PBEsol run on ZrSiC2 [P3m1], under 9 GPa pressure finished: lattice constant a = 3.239 Å, lattice constant c = 38.58 Å, density = 4.754 g/cm³, mean distance to the nearest neighbour = 1.956 Å, shortest distance from Si to its first shell of neighbours = 1.825 Å, longest distance from Si to its first shell of neighbours = 1.955 Å
PBE+D3(BJ) run on 1T-IrTe2, +2.25% [11-20] uniaxial strain finished: lattice constant a = 3.928 Å, lattice constant c = 5.261 Å, density = 10.40 g/cm³, mean distance to the nearest neighbour = 2.658 Å, shortest distance from Ir to its first shell of neighbours = 2.658 Å, longest distance from Ir to its first shell of neighbours = 2.663 Å; vs measured: unstrained IrTe2 (CdI2 type, P-3m1): a = 3.93 Å; unstrained IrTe2 (P-3m1): density 10.3 g/cm³ (X-ray density)
LDA run on TaMo5N6 [C2/m], +2% equibiaxial strain in (001) finished: lattice constant a = 14.97 Å, lattice constant b = 2.886 Å, lattice constant c = 5.575 Å, density = 10.27 g/cm³, mean distance to the nearest neighbour = 2.158 Å, shortest distance from N to its first shell of neighbours = 2.148 Å
PBEsol run on Cr2FeRuN [P4/mmm] finished: lattice constant a = 3.767 Å, lattice constant c = 3.659 Å, density = 8.793 g/cm³, mean distance to the nearest neighbour = 2.010 Å, shortest distance from N to its first shell of neighbours = 1.830 Å, longest distance from N to its first shell of neighbours = 1.883 Å
rev-vdW-DF2 run on ordered W0.75Mo0.25Se2 [P-6m2], +1.5% [1-100] uniaxial strain finished: lattice constant a = 3.338 Å, lattice constant c = 26.08 Å, density = 8.520 g/cm³, mean distance to the nearest neighbour = 2.544 Å, shortest distance from W to its first shell of neighbours = 2.546 Å, longest distance from W to its first shell of neighbours = 2.558 Å
PBE run on TbMn6P4 [P-6m2] finished: lattice constant a = 6.852 Å, lattice constant c = 3.420 Å
PBEsol run on Pb2Sn4S3Se3 [P2/m], -0.8% biaxial strain in the (001) plane finished: lattice constant a = 7.179 Å, lattice constant b = 4.143 Å, lattice constant c = 10.30 Å, density = 6.623 g/cm³, mean distance to the nearest neighbour = 2.930 Å, shortest distance from Sn to its first shell of neighbours = 2.912 Å
r2SCAN run on Pb2CdSeTe2 [I4mm] finished: lattice constant a = 4.455 Å, lattice constant c = 18.69 Å, density = 7.709 g/cm³, mean distance to the nearest neighbour = 3.011 Å, shortest distance from Cd to its first shell of neighbours = 2.816 Å, longest distance from Cd to its first shell of neighbours = 3.154 Å
PBEsol run on ordered Sn0.25Ge0.625Si0.125 [P3m1] finished: lattice constant a = 4.142 Å, lattice constant c = 13.64 Å, density = 5.153 g/cm³, mean distance to the nearest neighbour = 2.495 Å, shortest distance from Ge to its first shell of neighbours = 2.425 Å, longest distance from Ge to its first shell of neighbours = 2.653 Å
r2SCAN+D3(BJ) run on AgNO2 [Imm2], -1.2% [100] uniaxial strain finished: lattice constant a = 3.164 Å, lattice constant b = 6.395 Å, lattice constant c = 5.119 Å, density = 4.934 g/cm³, mean distance to the nearest neighbour = 1.502 Å, mean transverse strain = 0.280 %; vs measured: AgNO2 (Imm2): a = 3.528, b = 6.172, c = 5.181 Å (diffraction, on the paper's own axes); unstrained AgNO2 (Imm2): density 4.45 g/cm³ (293 K)
PBE+U run on Li4NbFe3O8 [C2/m] finished: lattice constant a = 10.47 Å, lattice constant b = 6.077 Å, lattice constant c = 6.038 Å, β of the conventional cell = 124.5 °
PBEsol run on InScZnO4 [R3m], +1.5% [1-100] uniaxial strain finished: lattice constant a = 3.431 Å, lattice constant c = 26.35 Å, density = 5.423 g/cm³, mean distance to the nearest neighbour = 2.030 Å, shortest distance from Zn to its first shell of neighbours = 1.970 Å, longest distance from Zn to its first shell of neighbours = 2.043 Å
PBE run on Nb3N2 [R-3m], +2% equibiaxial strain in (0001) finished: lattice constant a = 3.177 Å, lattice constant c = 22.05 Å, density = 7.929 g/cm³, mean distance to the nearest neighbour = 2.189 Å, shortest distance from Nb to its first shell of neighbours = 2.177 Å, longest distance from Nb to its first shell of neighbours = 2.235 Å
r2SCAN run on defect chalcopyrite ZnGa2S4 finished: lattice constant a = 5.307 Å, lattice constant c = 10.39 Å, density = 3.781 g/cm³, mean distance to the nearest neighbour = 2.292 Å, shortest distance from Ga to its first shell of neighbours = 2.284 Å, longest distance from Ga to its first shell of neighbours = 2.288 Å; vs measured: a = 5.274, c = 10.44 Å (thiogallate), density 3.8 g/cm³ (defect chalcopyrite, structure uncertain)
PBE+D3(BJ) run on NbSnPtS6 [Cm] finished: lattice constant a = 12.61 Å, lattice constant b = 3.516 Å, lattice constant c = 8.386 Å, density = 5.566 g/cm³, mean distance to the nearest neighbour = 2.430 Å, β of the conventional cell = 105.9 °
PBE run on InGa6Sb7 [R3m], -2% [11-20] uniaxial strain finished: lattice constant a = 4.439 Å, lattice constant c = 76.34 Å, density = 5.370 g/cm³, mean distance to the nearest neighbour = 2.696 Å, shortest distance from Ga to its first shell of neighbours = 2.683 Å, longest distance from Ga to its first shell of neighbours = 2.709 Å
PBEsol run on ScZrVMn [Pmmm] (remark: not the ground state) finished: lattice constant a = 3.283 Å, lattice constant b = 4.466 Å, lattice constant c = 4.607 Å, density = 5.949 g/cm³, mean distance to the nearest neighbour = 2.772 Å, shortest distance from Mn to its first shell of neighbours = 2.772 Å
r2SCAN run on tetragonal BaTiO3 [P4mm], -0.8% biaxial strain in the (110) plane finished: lattice constant a = 3.974 Å, density = 6.055 g/cm³, mean distance to the nearest neighbour = 2.097 Å, strain normal to the (110) plane = 0.414 %; vs measured: unstrained BaTiO3 (P4mm): density 6.04 g/cm³; unstrained BaTiO3 (tetragonal perovskite, P4mm): a = 3.992, c = 4.032 Å
PBE run on ordered In0.8Ga0.2P0.2As0.8 [I4mm] finished: lattice constant a = 3.991 Å, lattice constant c = 28.26 Å, density = 6.341 g/cm³, mean distance to the nearest neighbour = 2.745 Å
r2SCAN run on Si3GeSn2 [Imm2], -0.8% [001] uniaxial strain finished: lattice constant a = 4.107 Å, lattice constant b = 4.139 Å, lattice constant c = 17.55 Å, density = 4.389 g/cm³, mean distance to the nearest neighbour = 2.478 Å, shortest distance from Ge to its first shell of neighbours = 2.442 Å
r2SCAN run on Cu3PS4 [Pm], -1.6% equibiaxial strain in (001) finished: lattice constant a = 5.818 Å, lattice constant b = 3.881 Å, lattice constant c = 6.072 Å, density = 4.237 g/cm³, mean distance to the nearest neighbour = 2.164 Å, shortest distance from Cu to its first shell of neighbours = 2.211 Å
PBE+D3(BJ) run on ordered W0.25Mo0.75S2 [P-6m2] finished: lattice constant a = 3.149 Å, lattice constant c = 24.17 Å, density = 5.824 g/cm³, mean distance to the nearest neighbour = 2.401 Å, shortest distance from W to its first shell of neighbours = 2.407 Å, longest distance from W to its first shell of neighbours = 2.407 Å
PBE run on ordered Ga0.6Al0.4P0.2As0.8 [R3m] finished: lattice constant a = 4.027 Å, lattice constant c = 49.33 Å, density = 4.270 g/cm³, mean distance to the nearest neighbour = 2.452 Å
PBEsol run on CdGeP2 [R3m], +1.5% equibiaxial strain in (0001) finished: lattice constant a = 4.071 Å, lattice constant c = 19.44 Å, density = 4.410 g/cm³, mean distance to the nearest neighbour = 2.375 Å, shortest distance from Ge to its first shell of neighbours = 2.260 Å, longest distance from Ge to its first shell of neighbours = 2.508 Å; vs measured: unstrained CdGeP2 (chalcopyrite, I-42d): density 4.48 g/cm³